{"formula": "Zr2TlC", "sg": "P6_3/mmc", "xc": "DFT (r2SCAN)", "net spin moment [μ_B/atom]": 0.0}
{"formula": "LaTi4S8", "sg": "R-3m", "xc": "r2SCAN, at 300 K with vibrations", "vibrationally corrected r²SCAN volume at 300 K [Å^3/atom]": 21.97}
{"formula": "BaZnSn3", "sg": "I4mm", "xc": "DFT (r2SCAN)", "shear modulus [GPa]": 17, "modulus of elasticity in tension [GPa]": 45}
{"formula": "YCo4B", "sg": "P6/mmm", "measured": "volume 12.54 Å³/atom (diffraction)", "xc": "DFT (r2SCAN)", "V/N [Å^3/atom]": 12}
{"formula": "Hf2ZrC2", "sg": "C2/m", "case": "(010)-oriented surface", "xc": "DFT (r2SCAN)", "E_vac − EF [eV]": 3.3}
{"formula": "BaGe7N10", "sg": "Pc", "xc": "hybrid DFT (HSE06)", "calculated minimum vertical gap between the valence and conduction bands [eV]": 3.94, "crystal density [g/cm^3]": 5.21, "decomposition energy (negative if stable) [meV atom⁻¹]": 30}
{"formula": "KAsO3", "sg": "P-1", "xc": "an optimally tuned hybrid (PBE-based, with a spin-orbit correction)", "calculated direct–fundamental bandgap difference (optimally tuned hybrid functional) [eV]": 0.00}
{"formula": "wurtz-stannite Li2CdSnS4", "xc": "strained cells' stresses (r2SCAN+rVV10)", "P-wave modulus (AMSET input) [GPa]": 63}
{"formula": "CaGaSn", "sg": "P63/mmc", "case": "(10-16) surface", "xc": "r2SCAN+rVV10", "E_surf [J/m^2]": 0.9}
{"formula": "CdCN2", "sg": "R-3m", "xc": "DFT (PBEsol)", "PBEsol orientation-averaged coefficient of linear thermal expansion α at 300 K in the full quasiharmonic approximation [ppm/°C]": 11.9, "absolute ratio of negative- to positive-Grüneisen mode contributions to thermal expansion at 300 K (PBEsol) [%]": 3}
{"formula": "Tm2RuZn3", "sg": "R-3m", "xc": "DFT (r2SCAN)", "ξ0 (clean limit, r2SCAN) [nm]": 1773, "λL (clean limit, r2SCAN) [nm]": 49, "λ⟨ω²⟩ (r2SCAN) [meV²]": 80, "Allen-Dynes logarithmic average frequency ωln calculated with the r2SCAN functional [meV]": 11.8}
{"formula": "Gd3Ni7B2", "sg": "P6_3/mmc", "xc": "DFT (r2SCAN)", "ΔHf [eV atom⁻¹]": -0.4}